Computed values

Task: estimate the r2SCAN+rVV10 result for the lithium copper sulfide LiCuS (P4/nmm, No. 129).
Answer: mass per unit volume 4.00 g/cm³, decomposition energy ΔE_d (compound minus competing phases) 60 meV atom⁻¹ and atomization energy per atom 3.75 eV per atom

Q: What does r2SCAN+U give for the manganese uranium oxide Mn2UO6 (C2/m, No. 12)?
A: The mass per unit volume is 7.03 g/cm³ and the decomposition energy ΔE_d (compound minus competing phases) is 19 meV atom⁻¹.

Q: What does RPBE give for C-type AlP3O9 (Cc, No. 9) (compare: mixture)?
A: The volume V from the Hammer–Hansen–Nørskov functional (RPBE) is 12.44 Å3/atom and the energy of formation E_f at the RPBE level is -2.148 eV per atom.
When it is measured, the volume is 11.39 Å³/atom (diffraction).

Q: What does r2SCAN give for LuV2B6 (P6/mmm)?
A: The V/N is 8.7 Å3/atom.

Task: estimate the r2SCAN result for KLiO2 (C2).
Answer: V/N 12.8 Å3/atom

Task: estimate the r2SCAN+rVV10 result for the palladium chloride PdCl3 (Immm, No. 71).
Answer: V/N 21.5 Å3/atom

Q: What does r2SCAN give for cubic YHO (F-43m, No. 216)?
A: The net magnetization is 0.00 Bohr magnetons per atom.

Task: estimate the HSE06 result for Li4TiO4 (Cmcm).
Answer: theoretical lowest direct bandgap 6.53 eV

Q: What does r2SCAN+rVV10 give for the lead nickel oxide PbNiO3 (Pnma, No. 62)?
A: The mass per unit volume is 9.45 g/cm³, the atomization energy per atom is 4.45 eV per atom and the DOS at E_F is 0.11 per eV per atom.

Task: estimate the r2SCAN+rVV10 result for K2HgI4 (P21).
Answer: net magnetization 0.00 Bohr magnetons per atom

Q: What does r2SCAN give for the copper iron sulfide CuFeS2 (R3m, No. 160)?
A: The formation energy from the elements is -0.47 eV per atom.
Experiment gives CuFeS2 (chalcopyrite, I-42d) a formation enthalpy of -194.9 kJ/mol (298 K).

Task: estimate the r2SCAN result for the lithium lanthanum ruthenium oxide LiLa2RuO6 (P2_1/c, No. 14).
Answer: V/N 12.3 Å3/atom
Experimentally, LiLa2RuO6 (P21/c) has a volume of 12.20 Å³/atom (diffraction).

Q: What does HSE06 give for KKrTeF7 (Cmcm)?
A: The theoretical lowest direct bandgap is 5.20 eV.

Q: What does r2SCAN+rVV10 give for cubic K2LiAlF6 (Fm-3m)?
A: The mass per unit volume is 3.21 g/cm³, the decomposition energy ΔE_d (compound minus competing phases) is -40 meV atom⁻¹ and the atomization energy per atom is 4.79 eV per atom.
When K2LiAlF6 (high-temperature form, P3m1) is measured, the density is 2.996 g/cm³ (single crystal, directly measured density).

Q: What does r2SCAN+U give for the cesium tungsten fluoride Cs3W2F9 (R3m, No. 160)?
A: The saturation magnetisation μ_0M_s is 0.00 T and the energy by which FM order is favored over the best competing order is -182 meV per magnetic atom.

Q: What does r2SCAN give for the barium chromium hydride BaCr2H6 (Cmmm, No. 65)?
A: The spin polarisation of the current along its most favourable direction is 0.0 %, the maximum altermagnetic splitting ΔE_max is 0.00 eV and the average altermagnetic spin splitting is 0.000 eV.

Q: What does PBE give for the rubidium gadolinium titanium oxide Rb2Gd2Ti3O10 (I4/mmm, No. 139)?
A: The net magnetization is 0.00 Bohr magnetons per atom.

Q: What does r2SCAN+rVV10 give for Cs2Ag2GeS4 (Fddd, No. 70)?
A: The theoretical band gap E_g is 2.73 eV.

Q: What does r2SCANh give for AgZn2BS4 (I-42m)?
A: The net magnetization is 0.00 Bohr magnetons per atom.

Q: What does r2SCAN give for the nickel bismuth sulfide Ni3Bi2S2 (I2_13, No. 199)?
A: The formation energy from the elements is -0.32 eV per atom.

Task: estimate the r2SCAN result for CaSbO2Cl (Pbcm).
Answer: mass per unit volume 4.41 g/cm³ and atomization energy per atom 4.60 eV per atom

Task: estimate the HSE06 result for the lutetium aluminum oxide LuAlO3 (P6_3/mmc, No. 194).
Answer: V/N 11.3 Å3/atom

Q: What does r2SCAN+rVV10 give for the nickel cobalt oxide Ni2CoO6 (P-31m, No. 162)?
A: The mass per unit volume is 5.23 g/cm³, the decomposition energy ΔE_d (compound minus competing phases) is 52 meV atom⁻¹ and the atomization energy per atom is 4.51 eV per atom.

Q: What does r2SCAN+U give for FeO(SO4) (C2/c, No. 15)?
A: The V/N is 11.7 Å3/atom.